First-principles data

With DFT (LDA), we obtain for RhCo2 (Immm) (remark: doubtful: it includes the strain energy of another functional's geometry) an E_form of 0.12 eV per atom. Calculations on the point defect V_Al^{×} in CuAu-I AlGaAs2 (32-atom cell, from the pure elements) with MACE-MPA-0+D3(BJ) (machine-learned potential) yield a defect formation energy of 2.99 eV. Calculations on a (11-20) slab of GaInTe2 (R-3m) (6.4 Å film) with DFT (r2SCAN) yield a work function Φ of 4.51 eV. With vdW-DF2, we obtain for a (0001) film of NbSi2 (about 13 Å thick, with Mo for the outermost Nb) a work function Φ of 4.45 eV. Calculations on a neutral Ge interstitial in GeSi3 (Amm2) (under +0.75% of biaxial strain in the (11-20) plane, 32-atom cell, Ge-rich) with DFT-PBEsol (remark: doubtful) yield a defect formation energy of 2.75 eV. With DFT-PBEsol, we obtain for Lu substituting for Ce in CeMo2CSi2 (Cmmm) (under +1% of biaxial strain in the (110) plane (on the ordered crystal's own axes), 1 in 4) a N(E) within ~0.4 eV of EF of 0.884 states/eV per atom. With PBE+D3(BJ), we obtain for a sheet of VMoS4 (Pmma) (2 layers) an avg. NN distance rNN of 2.353 Å, an out-of-plane distance between the outermost atoms of 8.975 Å and an average interlayer spacing of 5.902 Å. Calculations on P substituting for Te in ZrGeTe (P4/nmm) (1 in 8) with PET-OMat-S+D3(BJ) (machine-learned potential) yield a substitution energy of 0.29 eV. Calculations on GeCSi10 (Cm) with DFT (r2SCAN) yield a me* of 0.31 m₀. With DFT-PBEsol, we obtain for TiO2 (P4_2/nmc) (remark: doubtful) a direction-averaged hole mass mh (harmonic mean) of 1.140 m₀. When TiO2 (anatase, I41/amd) is measured, the hole mass is 0.8 m_e (298 K). With HSEsol, we obtain for sulvanite-type Cu3TaSe4 (P-43m) a computed E_gap of 2.44 eV. In experiments on it, the optical gap is 2.35 eV (at an unstated temperature, by optical absorption). Calculations on PbSnSi4C5Ge (Cm) with DFT (r2SCAN) yield an E_form of 0.37 eV per atom. Calculations on the point defect Mo_Al^{×} (next to 10 Al and 2 Mo) in Al5Mo (R-3c) (48-atom cell) with DFT-PBE yield an average outward displacement of the defect's nearest neighbors of -0.031 Å and a maximum atomic displacement in the host lattice of 0.126 Å. Calculations on the (0001) surface of trigonal Te (P3121) (10.0 Å film) with DFT (r2SCAN) (remark: doubtful: it includes the strain energy of another functional's geometry) yield a specific surface energy of 0.44 J/m^2. With DFT (LDA), we obtain for rock-salt ZrN a N(E) within ~0.4 eV of EF of 0.335 states/eV per atom. Calculations on LiNbO3-type FeGaO3 (R3c) with PET-OMat-S (machine-learned potential) (remark: not the ground state; doubtful: the cell and its end members may not have kept one structure) yield a ΔE_mix vs. R-3c Fe2O3 and R-3c Ga2O3 of 0.009 meV per atom.